We ran r²SCAN on a neutral Y antisite on the Mg site in Mg$_3$PtSi$_2$Y$_3$ (P$\bar{6}$2m) (supercell of 27 atoms) and found that its electronic DOS in a window of about ±0.4 eV centered on the Fermi energy is 0.336 states/eV per atom.
When the (100) surface of PbClI (P4/nmm) (9.5 Å film) is calculated with HISS+SOC, the calculated minimum direct band gap is 2.935 eV.
We ran r²SCAN on As$_2$NbRh (Pnma) and found that its electronic DOS in a window of about ±0.4 eV centered on the Fermi energy is 0.452 states/eV per atom.
In the lab, Co3NPd (Pm-3m) shows a = 3.806 Å (film, synchrotron X-ray diffraction). We ran r²SCAN on antiperovskite Co$_3$NPd and found that its a-axis length is 3.790 Å.
We ran r²SCAN on the CoGeZr (001) surface (P4/nmm) (6.4 Å thick film) and found that its electron work function is 2.8 eV.
When a neutral vacancy on the S sublattice (site 7 of 8) in MoNb$_2$S$_8$Sn (P3m1) (36 atoms per supercell, pure elements as reference) is calculated with PET-OMat-S (machine-learned potential) (remark: doubtful: it includes the strain energy of another functional's geometry), the formation energy is 2.8 eV.
We ran r²SCAN on a neutral Hf-on-Cr antisite (site 1 of 3) in CrHfCN (P3m1) (48-atom cell) and found that its electronic DOS in a window of about ±0.4 eV centered on the Fermi energy is 0.179 states/eV per atom, its spin polarisation in the vicinity of the Fermi level is 25.03 %, its cell spin magnetic moment is 29.85 μ_B and its maximum spin magnetic moment on a single atom is 2.553 μ_B.
We ran r²SCAN on a neutral Pt vacancy in RuPt4 (I4/m) (30-atom cell) and found that its electronic DOS in a window of about ±0.4 eV centered on the Fermi energy is 1.244 states/eV per atom.